formula	symmetry	case	observed	theory	average volume per atom [Å^3/atom]
LaCuCdAs2	P3m1	-	-	DFT (r2SCAN)	23
monoclinic Na₅Mn₃O₈	C2	-	-	r2SCAN+U	10
thiospinel nickel cobalt sulphide	-	-	-	DFT (PBE)	15
trigonal Pd₂Se₃S	P-3m1	-	-	r2SCAN+rVV10	19
orthorhombic Li₂AgNbO₄	Pmn2₁	-	-	DFT (r2SCAN)	13
triclinic RbNaP₂O₆	P1	-	-	DFT (r2SCAN)	15
tetragonal Rb₂PtH₄	P4₂/mnm	-	-	DFT (r2SCAN)	21
rhombohedral Ca₅Ir₉Si₄	R-3m	-	-	DFT (r2SCAN)	17
tetragonal NpNiGa₅	P4/mmm	-	-	DFT (r2SCAN)	17
tavorite-type ferric hydroxysulfate	-	-	-	r2SCAN+U	11
rhombohedral K₃Ag₃P₂	R-3m	-	-	HSEsol	26
ZrTiCu2	P3m1	-	-	DFT (r2SCAN)	16
monoclinic barium metaniobate	P2₁/c	-	volume 13.86 Å³/atom (diffraction)	DFT (PBE)	14
rhombohedral PbZnF₆	R-3	-	volume 13.86 Å³/atom (diffraction)	DFT (r2SCAN)	14
tetragonal Ti₈Ru₃Si₅	I422	-	-	DFT (r2SCAN)	15
CaCd2P2	P-3m1	-	volume 22.28 Å³/atom (diffraction)	hybrid DFT (HSE06)	22
tetragonal Rb₂MnF₅	P4/mmm	-	-	DFT (PBE)	20
N2S5O3	P1	no spin	-	r2SCAN+D4	19
Li4BaBi2	R-3m	-	-	HSEsol	25
EuIrGaSn	C2/m	-	-	DFT (LDA)	20
tetragonal strontium iron arsenide	I4/mmm	-	volume 19.04 Å³/atom (diffraction)	r2SCAN+rVV10	20
CdMnCrO4	C2/c	-	-	r2SCAN+U	12
Ti2Ta3N6	C2/m	-	-	DFT (r2SCAN)	11
tetragonal BaAuSn₃	I4mm	-	volume 27.75 Å³/atom (293 K, diffraction)	DFT (r2SCAN)	29